| formula | symmetry | functional | remark | highest zone-center phonon frequency [cm⁻¹] | measured |
|---|---|---|---|---|---|
| Pb5Sb8S17 | C2/c | r2SCAN+rVV10 | without LO-TO splitting | 337 | - |
| Al2SeS2 | I4_1md, no. 109 | r2SCAN+rVV10 | without LO-TO splitting | 509 | - |
| CdCN2 | R-3m, no. 166 | HSEsol | without LO-TO splitting | 2075 | - |
| LiNbO3-type ZnSnO3 | - | DFT (r2SCAN) | without LO-TO splitting | 700 | - |
| Sr2Hf7O16 | R-3 | hybrid DFT (HSE06) | without LO-TO splitting | 794 | - |
| TmAgS2 | I41md | r2SCANh | without LO-TO splitting | 297 | - |
| Ti2SnO6 | P-31m, no. 162 | DFT (r2SCAN) | without LO-TO splitting | 742 | - |
| ZnAlSbTe | R3m, no. 160 | r2SCANh | without LO-TO splitting | 324 | - |
| MgHgCd2S4 | I-42m, no. 121 | r2SCANh | without LO-TO splitting | 347 | - |
| Na3Nb4O12 | P1 | DFT (r2SCAN) | without LO-TO splitting | 946 | - |
| Al2Si2O7 | C2/m, no. 12 | hybrid DFT (HSE06) | without LO-TO splitting | 1270 | - |
| scheelite-type YAsO4 | - | DFT (r2SCAN) | without LO-TO splitting | 828 | YAsO4 (I41/amd): highest zone-centre phonon 888 cm⁻¹ (powder, Raman) |